crystal & space group & case & method & calculated E$_{gap}$ [eV] & expt. \\
\hline
hexagonal GaInS$_3$ & P6$_1$ & -4.5% uniaxial strain along [0001], other dimensions held & HSE12s & 3.4 & unstrained GaInS3 (P61): band gap = 2.73 eV (imaging spectroscopic ellipsometry) \\
monoclinic Hf$_2$S$_2$Se$_4$Ta & Cm & - & HSE06+D3(BJ) & 0.0 & - \\
trigonal PbSe$_3$Sn$_2$ & P$\bar{3}$m1 & - & PBEsol & 0.0 & - \\
tetragonal CoIn$_8$Zr$_2$ & P4/mmm & - & rVV10 & 0.0 & - \\
orthorhombic La$_2$O$_6$W & Pmn2$_1$ & - & HISS & 5.1 & - \\
trigonal AcLi$_2$NaSb$_2$ & P$\bar{3}$m1 & - & PBEsol & 0.3 & - \\
tetragonal Lu$_2$Pt$_5$Si$_2$ & P4/mmm & - & rev-vdW-DF2 & 0.0 & - \\
trigonal AlGa$_5$P$_4$Sb$_2$ & P3m1 & - & HSE06 & 0.2 & - \\
LiCa2RuO6 & I4/m & - & r2SCAN & 0.0 & - \\
trigonal AuBiIn$_2$Sn & P3m1 & +1.5% biaxial strain in the (0001) plane & HSE12s & 0.0 & - \\
tetragonal CoY$_3$Zn$_2$ & P4/mmm & at 1 GPa & WC & 0.0 & - \\
monoclinic C$_4$H$_6$N$_6$O$_3$ & C2/c & at 1 GPa & HSE06+D3 & 3.5 & - \\